Calculated properties

Calculations on C6H11Cl3O2 in P21/c (at 1 GPa) with HSE06+D3 yield a volume of 9.5 Å³/atom. As measured, C6H11Cl3O2 (P21/c) at ambient pressure has a volume of 10.42 Å³/atom (223 K, diffraction).
Calculations on RhV5Si2 in P-4m2 with GGA-PBEsol yield a volume of 12.6 Å³/atom.
With PET-MAD-S 1.6 (machine-learned potential), we obtain for Ag3Rb2CsAs2 in R-3m (-3% biaxial strain in the (0001) plane) a volume of 29.8 Å³/atom.
Calculations on Hg2CdZn3S6 in P1 with MACE-MPA-0 (machine-learned potential) yield a volume of 23.2 Å³/atom.
With r2SCAN+D3(BJ), we obtain for Hf4ZrS9Te in P3m1 (-0.5% biaxial strain in the (0001) plane) a volume of 22.9 Å³/atom.
With r2SCAN-L, we obtain for Ti3NbCo2 in P4/mmm a volume of 14.5 Å³/atom.
Calculations on Al4V5 in I4/mmm with r²SCAN yield a volume of 14.1 Å³/atom.
With PET-OMAD-S (machine-learned potential), we obtain for BaNbSbO6 in P312 a volume of 15.7 Å³/atom.
With HSE, we obtain for HgZn3Se2Te2 in Amm2 a volume of 27.5 Å³/atom.
With PET-MAD-S 1.6 (machine-learned potential), we obtain for TiNb2Mo3 in Cmmm (+1.5% biaxial strain in the (010) plane) a volume of 16.8 Å³/atom.
Calculations on Al4NiRh2 in R-3m (-4.5% biaxial strain in the (0001) plane) with SevenNet-l3i5 (machine-learned potential) yield a volume of 14.1 Å³/atom.
With r²SCAN, we obtain for IrV2 in Fd-3m a volume of 13.1 Å³/atom.
Calculations on AlTi2C MAX phase (-2% uniaxial strain along [1-100]) with MS-PBEl yield a volume of 13.8 Å³/atom.
With AM05, we obtain for SnCuZr6 in Pm-3 a volume of 20.5 Å³/atom.
Calculations on RuCaSrBaO6 in F-43m with r²SCAN (remark: not the ground state) yield a volume of 14.2 Å³/atom.
With HSE, we obtain for SrAg2Sn2 in P4/nmm a volume of 25.8 Å³/atom. In the lab, SrAg2Sn2 (I4/mmm) shows a volume of 25.58 Å³/atom (diffraction).
Calculations on carbon ditelluride (CTe2) in Pa-3 with r2SCAN+rVV10 yield a volume of 35.5 Å³/atom.
Calculations on Al6NbTa in P4/mmm with PET-OMAD-S (machine-learned potential) yield a volume of 15.6 Å³/atom.
With HSE, we obtain for Ti3Mo13 in Amm2 a volume of 15.4 Å³/atom.
Calculations on IrBaGeO6 in P312 (+2% biaxial strain in the (0001) plane) with r²SCAN yield a volume of 15.0 Å³/atom.
With rVV10, we obtain for OsF2I2 in Cmmm a volume of 23.1 Å³/atom.
With r²SCAN, we obtain for CdPb4Se3Te2 in Cm a volume of 30.2 Å³/atom.
With GGA-PBEsol, we obtain for AlYSc2N4 in Cm a volume of 11.4 Å³/atom.
Calculations on ZrCuLa3S7 in P63 (+1.2% biaxial strain in the (10-10) plane) with r²SCAN yield a volume of 24.4 Å³/atom.
Calculations on Pb4Cs4I3Cl9 in Pm (+2% biaxial strain in the (100) plane) with r²SCAN yield a volume of 38.1 Å³/atom.
Calculations on PdGe2 in Cmce with PET-OMat-S (machine-learned potential) yield a volume of 17.9 Å³/atom.
With GGA-PBEsol, we obtain for D023 Pd3Mn (-2% biaxial strain in the (100) plane) a volume of 14.2 Å³/atom. When unstrained Pd3Mn (I4/mmm) is measured, the volume is 14.83 Å³/atom (diffraction).
With CHGNet 0.3.0 (machine-learned potential), we obtain for Cu2CdSnTe4 in I-42m (+3% uniaxial strain along [110]) a volume of 31.2 Å³/atom.
Calculations on Al2AuS3I in Cm with PET-OMat-S (machine-learned potential) yield a volume of 24.6 Å³/atom.
Calculations on GeH3Cl in Cmc21 with r2SCAN+D3(BJ)-ATM yield a volume of 16.0 Å³/atom.
Calculations on Pd3Ru in Pm-3m with GGA-PBEsol yield a volume of 14.2 Å³/atom.
Calculations on krypton (Kr) in Fm-3m (at 2 GPa) with r2SCAN+D3(BJ) yield a volume of 35.8 Å³/atom.